Calculations on KZn2F5 (No. 71) with DFT-HSE06 yield a calculated band gap of 6.44 eV.
With DFT-HSE06, we obtain for NaBaOH (P4/nmm) a calculated lowest direct band-gap energy E_dir of 3.243 eV.
With optB88-vdW+SOC, we obtain for ScTa4Fe5 (No. 123) a calculated band gap of 0.00 eV.
Calculations on GdRuGe2 (No. 11) with MS-B86bl yield a DOS within ~0.2 eV of EF of 0.355 states/eV per atom, a spin polarization ratio near the Fermi energy of -7.33 % and a maximum local spin moment of 6.879 μB.
Calculations on KLiTlAs (R3m) with DFT-PBEsol yield a c13 of 10.55 GPa, a c33 of 28.92 GPa, a c44 of 8.68 GPa, a Poisson's ratio (Hill) of 0.267, a longitudinal wave speed cL in a polycrystal of 2.736 km/s and an aggregate shear-wave velocity VS of 1.544 km/s.
Calculations on Ba3CoNb2O9 (No. 164) ([0001], [11-20] shear strain component = +2.25%) with PBEsol+DMFT yield a calculated band gap of 1.95 eV.
With mBEEF, we obtain for NiAgAs (No. 216) a V/N of 16.0 A^3/atom.
With r2SCAN+D3(BJ), we obtain for Ta2Sn2S7Se (No. 156) (P = 1 GPa) a V/N of 20.9 A^3/atom.
With HISS+SOC, we obtain for Ba2LuScAu2Te6 (No. 12) a me* of 0.68 m0.
Calculations on BaZnBiH (No. 156) with PET-OMat-S (machine-learned potential) yield an arithmetic mean of the Voigt and Reuss shear moduli of 23.29 GPa, a Young's modulus (Voigt–Reuss–Hill average) of 57.22 GPa, a c11 of 80.48 GPa, a c12 of 22.69 GPa, a c13 of 18.51 GPa and a c33 of 47.12 GPa.
Calculations on brownmillerite Sr2In2O5 (No. 46) with DFT-PBEsol yield a V/N of 15.5 A^3/atom. Experiment gives Sr2In2O5 (Ima2) a volume of 15.46 Å³/atom (diffraction).
Calculations on BeMg3S2Se2 (No. 160) with TASK yield a hole effective mass (harmonic mean over directions) of 0.724 m0.
With PBEsol+D3, we obtain for Na4AuI2Cl (No. 2) a hole effective mass (harmonic mean over directions) of 0.916 m0.
Calculations on NbTi2SiC4 (P3m1) with DFT-HSE06 yield a DOS within ~0.2 eV of EF of 0.357 states/eV per atom.
With CAM-B3LYP, we obtain for Cs2CaMn2Te4 (No. 12) ((010)-plane biaxial strain: +2.4%) a calculated lowest direct band-gap energy E_dir of 5.546 eV and a maximum local spin moment of 4.431 μB.
Calculations on Fe5Al4Si (No. 123) with PET-OMat-S (machine-learned potential) yield an arithmetic mean of the Voigt and Reuss shear moduli of 94.41 GPa, a Young's modulus (Voigt–Reuss–Hill average) of 240.3 GPa, a c11 of 252.9 GPa, a c12 of 144.7 GPa, a c13 of 134.7 GPa and a c33 of 251.6 GPa.